At the PBEsol level, Mn7PdN2 [P4/mmm] (remark: not the ground state; doubtful) shows a unit-cell parameter a of 3.711 angstrom, a unit cell dimension c of 7.712 angstrom, a theoretical density of 8.113 g/cc and an average nearest-neighbour interatomic distance of 2.022 angstrom.

At the r2SCAN+D3(BJ) level, C₈H₄N₂S₂ [P2₁/c] (under 4 GPa pressure) shows a unit-cell parameter a of 3.525 angstrom, a lattice parameter b of 15.72 angstrom, a unit cell dimension c of 6.434 angstrom, a theoretical density of 2.046 g/cc, an average nearest-neighbour interatomic distance of 1.260 angstrom and a shortest H–neighbor distance in the first coordination shell of 1.077 angstrom.

At the PBEsol level, Li₃NaO₄ [P1̄] (P1̄ chemical order, 44% hetero-pairs) shows a unit-cell parameter a of 4.367 angstrom, a lattice parameter b of 6.121 angstrom and a unit cell dimension c of 6.884 angstrom.

According to r2SCAN, a sheet of ReWSeS₃ has a unit-cell parameter a of 3.182 angstrom, a lattice parameter b of 5.626 angstrom, an average nearest-neighbour interatomic distance of 2.409 angstrom, a thickness between the outermost atoms of 3.263 angstrom, a shortest Re–neighbor distance in the first coordination shell of 2.367 angstrom and a maximum first-shell Re–neighbour separation r_max of 2.538 angstrom.

At the r2SCAN level, SnCu₁₄Mn [P4/mmm] shows a unit-cell parameter a of 5.225 angstrom, a unit cell dimension c of 7.220 angstrom, a theoretical density of 8.957 g/cc and an average nearest-neighbour interatomic distance of 2.531 angstrom.

According to PBEsol, Pt3SSe3Te2 [Cm] (+2% biaxial strain in the (001) plane) has a unit-cell parameter a of 20.24 angstrom, a lattice parameter b of 3.902 angstrom, a unit cell dimension c of 4.846 angstrom, a theoretical density of 9.628 g/cc, an average nearest-neighbour interatomic distance of 2.533 angstrom and a shortest S–neighbor distance in the first coordination shell of 2.398 angstrom.

At the PBEsol level, Zr2N2O [I4/mmm] shows a unit-cell parameter a of 3.992 angstrom, a unit cell dimension c of 11.02 angstrom, a theoretical density of 4.283 g/cc, an average nearest-neighbour interatomic distance of 2.035 angstrom, a shortest N–neighbor distance in the first coordination shell of 2.149 angstrom and a maximum first-shell N–neighbour separation r_max of 2.149 angstrom.

According to r2SCAN, AuAgPd2In2 [P3m1] (+3% biaxial strain in the (0001) plane) has a unit-cell parameter a of 4.741 angstrom, a unit cell dimension c of 5.608 angstrom, a theoretical density of 11.37 g/cc, an average nearest-neighbour interatomic distance of 2.782 angstrom, a shortest Pd–neighbor distance in the first coordination shell of 2.777 angstrom and a maximum first-shell Pd–neighbour separation r_max of 3.397 angstrom.

According to r2SCAN, Si2CSn [Ama2] has a unit-cell parameter a of 3.190 angstrom, a lattice parameter b of 11.07 angstrom, a unit cell dimension c of 7.794 angstrom, a theoretical density of 4.510 g/cc and an average nearest-neighbour interatomic distance of 1.990 angstrom.

According to r2SCAN, RhZnSi₂ [P4/nmm] has a unit-cell parameter a of 3.560 angstrom, a unit cell dimension c of 9.162 angstrom, a theoretical density of 6.420 g/cc, an average nearest-neighbour interatomic distance of 2.445 angstrom, a shortest Rh–neighbor distance in the first coordination shell of 2.387 angstrom and a maximum first-shell Rh–neighbour separation r_max of 2.700 angstrom.

At the HSE06+D3 level, SrBi2O4 [C2/m] shows a unit-cell parameter a of 19.75 angstrom, a lattice parameter b of 4.312 angstrom, a unit cell dimension c of 6.273 angstrom, a theoretical density of 7.137 g/cc, an average nearest-neighbour interatomic distance of 2.115 angstrom and a lattice angle β of the conventional cell of 97.05 °. As measured, SrBi2O4 (C2/m) has a = 19.301, b = 4.356, c = 6.105 Å (X-ray powder diffraction, on the paper's own axes) and a density of 7.392 g/cm³ (from XRD lattice parameters).

At the r2SCAN level, TiZrNi₂ [C2/m] (under 5 GPa pressure) shows a unit-cell parameter a of 9.603 angstrom, a lattice parameter b of 3.080 angstrom, a unit cell dimension c of 7.914 angstrom, a theoretical density of 7.278 g/cc, an average nearest-neighbour interatomic distance of 2.511 angstrom and a shortest Zr–neighbor distance in the first coordination shell of 2.580 angstrom.

At the PBEsol level, MnTi2Se4 [C2/m] (spins parallel) shows a unit-cell parameter a of 13.44 angstrom, a lattice parameter b of 3.544 angstrom, a unit cell dimension c of 6.194 angstrom, a theoretical density of 5.918 g/cc and an average nearest-neighbour interatomic distance of 2.533 angstrom.

At the r2SCAN+D3(BJ) level, InSbSeTe₂ [R3m] (under 8 GPa pressure) shows a unit-cell parameter a of 4.037 angstrom, a unit cell dimension c of 27.48 angstrom, a theoretical density of 7.328 g/cc, an average nearest-neighbour interatomic distance of 2.846 angstrom, a shortest Te–neighbor distance in the first coordination shell of 2.816 angstrom and a maximum first-shell Te–neighbour separation r_max of 2.893 angstrom.

According to r2SCAN, ZnMgSe₂ [P3m1] (uniaxial [0001] strain of +4.5%) has a unit-cell parameter a of 4.053 angstrom, a unit cell dimension c of 21.07 angstrom, a theoretical density of 4.116 g/cc, an average nearest-neighbour interatomic distance of 2.515 angstrom, a shortest Mg–neighbor distance in the first coordination shell of 2.545 angstrom and a maximum first-shell Mg–neighbour separation r_max of 2.645 angstrom.

According to HSE06, 10H-ZnS has a unit-cell parameter a of 3.836 angstrom, a unit cell dimension c of 31.34 angstrom, a theoretical density of 4.053 g/cc and an average nearest-neighbour interatomic distance of 2.349 angstrom. Experimentally, ZnS (P63mc) has a = 3.824, c = 31.2 Å (wurtzite 10H). Experimentally, ZnS (wurtzite, P63mc) has a density of 4.0859 g/cm³ (298 K, X-ray diffraction).